We ran rVV10 on A15 V3Si (space group Pm-3n, no. 223) and found that its polycrystalline shear modulus G is 57.4 GPa, its Young's modulus (isotropic average) is 157 GPa, its Poisson coefficient ν in the isotropic approximation is 0.367, its elastic stiffness c11 is 257 GPa, its elastic stiffness c12 is 168 GPa and its elastic stiffness c13 is 168 GPa. In the lab, it shows a Young's modulus of 213 GPa (ultrasonic), a Poisson's ratio of 0.298, a C11 of 233.6 GPa (single crystal, 77 K, ultrasonic) and a C12 of 151 GPa (A15, single crystal, 77 K).